| formula | space group | case | method | remark | result | lab value |
|---|---|---|---|---|---|---|
| AlB2-type MnB2 | P6/mmm | - | r2SCAN | not the ground state | mean atomic volume 7.9 Å³ per atom | volume = 7.92 Å³/atom (diffraction) |
| Ni3Pt4Cu | #123 | - | MACE-MPA-0 (machine-learned potential) | - | stiffness matrix element C44 103.4 GPa; Poisson's ratio (Hill) 0.330; v_L (polycrystal) 4.462 km s⁻¹; transverse acoustic velocity v_T in polycrystalline form 2.248 km s⁻¹; Debye temperature (elastic) 314.9 K | - |
| PbMoSe4 | #2 | - | PET-OMat-S (machine-learned potential) | doubtful: it relaxed to a cell whose proportions differ from the given one's by over 8% | bulk modulus K 21 GPa | - |
| Ca2PdIrIn | #59 | Pmmn ordered phase, 100% dissimilar pairs | PET-OMat-S (machine-learned potential) | - | mean atomic volume 22.9 Å³ per atom | - |
| Nb4WSe10 | #160 | biaxially strained by +3% in the (0001) plane, cell otherwise fixed | GFN1-xTB (tight binding) | - | mean density of states in a window of roughly ±0.4 eV centred on E_F 0.874 states/eV per atom | - |
| Fe2Co2Al7 | #12 | - | PBEsol | - | magnetization M 0.18 Bohr magnetons per atom | - |
| beta-KrF2 | - | - | PET-OMat-S+D3(BJ) (machine-learned potential) | doubtful: it relaxed to a cell whose proportions differ from the given one's by over 8%; without LO-TO splitting | maximum zone-center phonon frequency (no LO-TO splitting) 553 cm⁻¹ | - |
| Li2TiBr6 | #162 | - | rev-vdW-DF2 | - | ΔH_f -1.60 eV atom⁻¹ | - |
| Ti3Fe3CN5 | #156 | - | HSE12s | - | maximum atom-resolved spin moment 4.068 μ_B | - |
| C10H10I4N2Pt | #12 | - | r²SCAN+D3(BJ) | doubtful | average ε_∞ 4.672; direction-averaged n(0) 2.162 | - |
| F | #64 | - | HSE06+D3 | - | calculated E_g (direct) 6.444 eV | - |
| CSe2 | Cmce | - | RPA@r²SCAN | - | relative energy E_rel (reference: P42/mnm structure) -36.49 meV/atom | - |
| Sr3Ta2ZrO9 | P-3m1 | - | rev-vdW-DF2 | - | ΔH_f -3.24 eV atom⁻¹ | - |
| Y2H2FBr3 | #156 | keeping the Sc2H2FBr3 lattice | MN12-SX | - | calculated E_g (direct) 4.618 eV | - |
| Rh8Au | #139 | - | GFN1-xTB (tight binding) | - | mean atomic volume 14.7 Å³ per atom | - |
| RbPtO6I | #149 | - | HSE06 | - | calculated E_g 3.49 eV | - |
| Na2GaBO4 | #82 | - | r2SCAN | - | mean atomic volume 10.6 Å³ per atom | - |
| ScVCr2O6 | #146 | - | r2SCAN | not the ground state | magnetization M 0.80 Bohr magnetons per atom | - |
| GaS | #194 | optimized from the NiAs prototype | RPA@r²SCAN | doubtful: it includes the strain energy of another functional's geometry | relative energy E_rel (reference: Pnnm structure) 345.8 meV/atom | - |
| calcite-type InBO3 | R-3c | +2% uniaxial strain along [1-100] | HSE06@PBE | - | calculated E_g 4.52 eV | unstrained InBO3 (calcite type, R-3c): band gap = 5.3 eV (powder) |
| TiRuNiSi3 | #6 | - | HSE06 | - | ΔH_f -0.58 eV atom⁻¹ | - |
| Nb3Al2Mo4 | P-3m1 | -4.5% uniaxial strain along [1-100] | PBEsol | - | mean atomic volume 15.8 Å³ per atom | - |
| RuCo4Al5 | #65 | (001) biaxial strain, ε = -1.6% | PBEsol | - | mean density of states in a window of roughly ±0.2 eV centred on E_F 0.333 states/eV per atom; E_strained − E_unstrained 7.372 meV/atom; mean in-plane stress σ_∥ (positive = tensile) -6.090 GPa | - |
| Mn2Fe2Co3 | #8 | - | HSE06 | - | calculated E_g 0.00 eV | - |
| Al2VCr2N5 | #160 | keeping the Hf2VCr2N5 lattice | r2SCAN | doubtful | magnetization M 0.40 Bohr magnetons per atom | - |
| AgMgPS2O2 | #5 | - | MACE-MPA-0 (machine-learned potential) | - | ΔH_f -1.33 eV atom⁻¹ | - |
| Ta3Co7RuAl | P3m1 | - | r2SCAN | - | ΔH_f -0.16 eV atom⁻¹ | - |
| PdHgF6 | #148 | - | PBE0 | - | calculated E_g (direct) 4.268 eV | - |
| V2W2Mo3 | #12 | - | HSE06 | - | mean density of states in a window of roughly ±0.2 eV centred on E_F 0.379 states/eV per atom | - |
| FeIr6Al | #123 | parallel spin alignment | r2SCAN | - | mean density of states in a window of roughly ±0.4 eV centred on E_F 0.831 states/eV per atom; spin polarization ratio near the Fermi energy 8.76 %; maximum atom-resolved spin moment 3.072 μ_B | - |
| FeRhNi4 | #38 | - | BEEF-vdW | doubtful: it includes the strain energy of another functional's geometry | ΔH_f -0.02 eV atom⁻¹ | - |
| Pb3SiO5 | #140 | keeping the Ba3SiO5 lattice | HSE06 | - | calculated E_g (direct) 2.831 eV | - |